DFT results

## NiS (nickel(II) sulfide) [Fm$\bar{3}$m, cubic]
GGA-PBEsol results
density of states at the Fermi level: 0.646 states/eV per atom
mean Fermi velocity: 6.993 10⁵ m/s

## Mg$_3$P$_2$ (magnesium phosphide) [P$\bar{3}$m1, trigonal]
r²SCAN+D3(BJ) results
calculated band gap: 1.65 eV
measured: Mg3P2 (Ia-3): band gap 1.6 eV (approximate value)

## AuLi$_3$ [Pm$\bar{3}$m, cubic]
revPBE results
volume: 16.0 Å³ per atom
measured: AuLi3 (Fm-3m): volume 15.64 Å³/atom (diffraction)

## NaBiS2 [R-3m], at 4.5 GPa
GW (G0W0@PBE) results
calculated band gap: 2.13 eV
measured: NaBiS2 (alloy, Fm-3m): band gap 1.4 eV (nanostructure, optical absorption)

## Co$_7$W [Pmm2, orthorhombic], biaxially strained by +0.5% in the (100) plane
GGA-PBE results
volume: 11.5 Å³ per atom

## Al$_3$As$_3$Ga$_4$N$_4$ [Cm, monoclinic], cell parameters taken from Ga$_4$Al$_3$N$_4$P$_3$
LDA results
density of states within about 0.4 eV of the Fermi level: 0.068 states/eV per atom

## rhombohedral Sb [R-3m], +1% uniaxial strain along [11-20], other dimensions held
GGA-PBE results
energy relative to the unstrained cell: 0.884 meV/atom
uniaxial stress, positive in tension: 0.871 GPa

## In2Al3SbAs4 [Cm]
r²SCAN results
volume: 26.1 Å³ per atom